Simulation summary

crystal	symmetry	theory	average volume per atom [Å³ per atom]	experimental value
orthorhombic CaHfO<sub>3</sub>	Cmcm	r²SCAN	12.4	-
pyrite-type MgTe<sub>2</sub>	-	r²SCAN	29.6	volume 28.89 Å³/atom (diffraction)
orthorhombic AcTa<sub>2</sub>O<sub>6</sub>	Cmmm	r²SCAN+rVV10	14.1	-
Ge13Se3	Pmma	HSE06	26.1	-
parawollastonite (CaSiO<sub>3</sub>)	P2<sub>1</sub>/c	r²SCAN	13.2	volume 13.15 Å³/atom (diffraction)
orthorhombic La<sub>2</sub>O<sub>2</sub>Te<sub>5</sub>	Cmcm	rev-vdW-DF2	27.6	-
cubic Ba<sub>2</sub>AlTaO<sub>6</sub>	Fm-3m	HSE06	12.6	-
hexagonal YPd<sub>2</sub>Ga<sub>3</sub>	P6/mmm	r²SCAN	17.3	-
trigonal Ca<sub>3</sub>Cu<sub>2</sub>Zn<sub>2</sub>P<sub>4</sub>	P-3m1	r²SCAN	18.6	volume 18.71 Å³/atom (diffraction)
hexagonal Lu<sub>2</sub>Sc<sub>3</sub>Ge<sub>3</sub>	P6<sub>3</sub>/mcm	PBEsol	20.8	-
tetragonal Al<sub>2</sub>CTe	I-42d	r²SCAN	18.7	-
monoclinic La<sub>2</sub>GaN<sub>3</sub>	C2/c	r²SCAN	15.6	-
rhombohedral Fe<sub>7</sub>Ga<sub>5</sub>Al<sub>19</sub>	R-3	r²SCAN	14.0	-
orthorhombic LaYAl<sub>2</sub>O<sub>6</sub>	Pmn2<sub>1</sub>	HSE06	10.5	-
rhombohedral PbBi<sub>2</sub>Te<sub>4</sub>	R-3m	HSE06+D3	32.9	-
triclinic Sr<sub>3</sub>HgHf<sub>2</sub>Zr<sub>2</sub>O<sub>12</sub>	P1	r²SCAN	13.6	-
orthorhombic KTe<sub>2</sub>	Pmma	r²SCAN+rVV10	37.9	-
triclinic CsMoOBr<sub>3</sub>F<sub>2</sub>	P-1	rev-vdW-DF2	27.5	-
monoclinic TbCuS<sub>2</sub>	P2<sub>1</sub>/c	r²SCAN	18.6	volume 18.56 Å³/atom (diffraction)
tetragonal BeSbAs	P4<sub>1</sub>2<sub>1</sub>2	r²SCAN	23.0	-
triclinic Au<sub>3</sub>BS<sub>3</sub>	P-1	r²SCAN+rVV10	23.2	-
cubic LiBiSe<sub>2</sub>	Fd-3m	r²SCAN+rVV10	23.9	-
tetragonal CaCo<sub>2</sub>Cu<sub>2</sub>	I4/mmm	r²SCAN	15.6	-
Cu2O	Pn-3m	r²SCAN	12.8	volume 12.97 Å³/atom (diffraction)